Simulation summary

1T-PtS2, Cd substitutional on Pt, 1 of 9 replaced
functional: DFT-HSE06
calculated widest band gap in the vicinity of the Fermi level: 0.630 eV
calculated HOMO-LUMO gap: 0.000 eV
experiment: undoped PtS2 (P-3m1): band gap 0.95 eV

BeZn3O4 (Pmn21), Ag substituting for Zn (site 1 of 2), 1 in 12
functional: DFT-r2SCAN
calculated widest band gap in the vicinity of the Fermi level: 1.566 eV
calculated HOMO-LUMO gap: 0.189 eV

gahnite (ZnAl2O4), Zr substitutional on Zn, 1 of 8 replaced
functional: HSEsol
remark: doubtful: the moment doesn't fit the electron count, so bands are partly filled on this k-mesh
calculated widest band gap in the vicinity of the Fermi level: 5.750 eV
calculated HOMO-LUMO gap: 0.000 eV
net spin magnetisation per cell: 1.75 μB
highest spin moment of any atom: 1.229 μB

In3Ga2AlSb6 (P-4m2)
functional: DFT-HSE06
calculated widest band gap in the vicinity of the Fermi level: 0.568 eV
calculated HOMO-LUMO gap: 0.568 eV

alpha-SrGeP2O8, Sb substitutional on P, 1 of 8 replaced
functional: DFT-HSE06
calculated widest band gap in the vicinity of the Fermi level: 5.429 eV
calculated HOMO-LUMO gap: 5.429 eV

triclinic BiTaO4, As substitutional on Ta (site 2 of 2), with 25% arsenic
functional: GW (G₀W₀@r2SCAN)
calculated widest band gap in the vicinity of the Fermi level: 4.428 eV
calculated HOMO-LUMO gap: 4.428 eV
experiment: undoped BiTaO4 (P-1): band gap 2.77 eV (powder, UV-visible diffuse reflectance)

cubic SiC2N4 (Pn-3m, No. 224), Au substitutional on Si, 1 of 8 replaced
functional: DFT-HSE06
calculated widest band gap in the vicinity of the Fermi level: 4.332 eV
net spin magnetisation per cell: 3 μB
highest spin moment of any atom: 0.864 μB

rhombohedral lanthanum lutetium oxide (La3LuO6) (R-3, No. 148), N substitutional on O (site 1 of 2), 1 of 24 replaced
functional: r2SCAN+rVV10
remark: doubtful
calculated widest band gap in the vicinity of the Fermi level: 2.313 eV